Calculated properties

We ran HSEsol on tetragonal GeO3Ti (space group P4mm) and found that its calculated minimum direct band gap is 3.969 eV.
We ran LDA on beta-GaN (+1.6% [001] uniaxial strain) (remark: without LO-TO splitting) and found that its highest optical phonon frequency at Γ is 553 cm⁻¹. Measurements on unstrained GaN (F-43m) find a highest zone-centre phonon of 552 cm⁻¹.